First-principles data

| Crystal | Symmetry | System | experiment | Functional | Remark | Volume per atom [Å³ per atom] |
|---|---|---|---|---|---|---|
| CaYIr4 | F-43m, No. 216 | - | - | r2SCAN | - | 17.8 |
| Cu2NiSiS3Te | Cm | - | - | r2SCAN | - | 19.1 |
| trigonal BaSi2 | P-3m1, No. 164 | +1.2% [0001] uniaxial strain | unstrained BaSi2 (P-3m1): volume = 25.20 Å³/atom (diffraction) | WC | - | 24.8 |
| Ba3Pd3Zn3AlSi2 | Cm, No. 8 | - | - | MACE-MPA-0 (machine-learned potential) | - | 24.4 |
| Li2NaInCl6 | R3, No. 146 | (10-10) biaxial strain, ε = -2.4% | - | PBEsol | - | 21.1 |
| BaLuPd2P2 | C2/m, No. 12 | - | - | HSE06 | - | 21.0 |
| V2Se3 | R-3c | - | - | PBEsol | not the ground state; doubtful | 17.6 |
| Ag4H3F | I4/mmm | - | - | r2SCAN | - | 12.2 |
| InB4NAs4 | R3m, No. 160 | - | - | PET-MAD-S 1.6 (machine-learned potential) | - | 14.1 |
| RbAuS2 | P4/mbm | - | - | SevenNet-l3i5 (machine-learned potential) | - | 27.4 |
| Ca2AuAg | Fm-3m, No. 225 | - | - | PBEsol | - | 23.3 |
| GeInSbSe | P3m1 | - | - | BEEF-vdW | - | 32.1 |
| MgLaAgSi2 | F222 | - | - | r2SCAN | - | 20.4 |
| BaCuSn3 | I4mm | -0.5% biaxial strain in the (100) plane | - | r2SCAN | - | 26.8 |
| delafossite AgAlO2 | R-3m | -0.8% biaxial strain in the (0001) plane | unstrained AgAlO2 (P63/mmc): volume = 11.09 Å³/atom (diffraction) | r2SCAN | - | 10.8 |
| CsRb2InBr4 | P2/m, No. 10 | +3.6% [010] uniaxial strain | - | r2SCAN | - | 42.4 |